{"formula": "monoclinic Cd1 Pb3 S6 Sn2", "sg": "Pm, #6", "xc": "SevenNet-0 (machine-learned potential)", "V/N [Å^3/atom]": 26}
{"formula": "anatase titanium dioxide", "case": "+0.75% uniaxial strain parallel to [100]", "xc": "r2SCAN meta-GGA", "V/N [Å^3/atom]": 11, "lab value": "unstrained TiO2 (I41/amd): volume 11.17 Å³/atom (diffraction)"}